Calculated properties

crystal	space group	system	theory	remark	result	experiment
LaNi4Si	No. 65	-	DFT-r2SCAN	-	elastic shear modulus 58 GPa; Young's modulus of elasticity 154 GPa	-
MgB12H12	No. 146	-	DFT-r2SCAN	-	ΔE_f -0.3 eV per atom	-
ThO	No. 225	-	DFT-r2SCAN	-	density 12.55 g/cm^3; atomization energy per atom 7.20 eV per atom; electronic density of states at the Fermi level N(E_F) 0.391 per eV per atom	-
Ca(SCN)2	No. 15	-	DFT-HSE06	-	theoretical smallest direct gap 4.74 eV	-
RaSmCdPSe2	No. 62	-	DD-r2SCANH	4f levels left out	theoretical E_g 2.3 eV	-
B1 LaS	-	-	DFT-r2SCAN	-	average volume per atom 26 Å³/atom	volume 24.24 Å³/atom (diffraction)
MgAl3	No. 194	-	DFT-r2SCAN	-	bulk modulus 72 GPa	-
OsIr	No. 129	-	DFT-r2SCAN	-	average volume per atom 14 Å³/atom	-
Ti7Ni3Pt6N3	Pm-3m	-	DFT-PBEsol	-	bulk modulus 245 GPa	-
AgNpO4	No. 65	temperature: 1000	PET-OMat corrected by r2SCAN, by classical dynamics	-	average coefficient of linear thermal expansion between 300 K and 1000 K from MD simulations using a DFT-corrected machine-learning potential 13.8 ppm/°C	-
RuIr2Zn9	No. 166	-	DFT-r2SCAN	-	bulk modulus 156 GPa	-
Na2PdPtCuAg	No. 11	-	DFT-r2SCAN	-	bulk modulus 83 GPa	-
PbSm2ZrO7	No. 115	-	DFT-HSE06	4f levels left out	theoretical smallest direct gap 3.09 eV	-
Na3LiO2	No. 2	-	LAK	-	ΔE_f -1.5 eV per atom	-
AlGe2AsO8	No. 65	-	DFT-r2SCAN	-	magnetic moment per atom 0.0 μB/atom	-
LiFeCO3F	Pnma	-	a learned potential, on a structure that the potential relaxed and DFT didn't	-	MLIP-relaxed volume (no DFT relaxation) 10.39 Å³/atom; MLIP formation energy (MLIP-relaxed structure, no DFT relaxation) -1.905 eV per atom; MLIP energy above competing phases (MLIP-relaxed structure, no DFT relaxation) 168 meV atom⁻¹	-
Pd2Te3(0001) surface	No. 167	slab: large	RPBE	-	E_ad of H using RPBE 0.49 eV; adsorption energy of OOH calculated with the RPBE functional 4.27 eV; RPBE-calculated ΔE_ads(H) − ΔE_ads(OOH) -3.78 eV	-
NaTi9Ta4NS25	P1	-	DFT-r2SCAN	-	ΔE_f -1.4 eV per atom	-
Hf2ZrW2C5	R-3m	-	DFT-r2SCAN	-	density 12.63 g/cm^3; atomization energy per atom 7.93 eV per atom; electronic density of states at the Fermi level N(E_F) 0.025 per eV per atom	-
BaLa2O4	No. 166	-	r2SCAN+U	-	bulk modulus 106 GPa	-
Ba4Sr4Y4Al3SiO17N2F	Cm	-	DFT-r2SCAN	-	density 5.50 g/cm^3; energy above the convex hull of competing phases 60 meV atom⁻¹; atomization energy per atom 6.11 eV per atom	-
LaCoC2	No. 38	-	DFT-r2SCAN	-	elastic shear modulus 80 GPa; Young's modulus of elasticity 204 GPa	-
HfMo2O8	P-31c	-	r2SCAN+rVV10	-	theoretical E_g 3.6 eV	-
Er2NiRhSb2	No. 115	neutral rhodium monovacancy	r2SCAN+rVV10	4f moments left out	total magnetic moment difference (cell with one vacancy minus perfect cell) 0.00 μB	-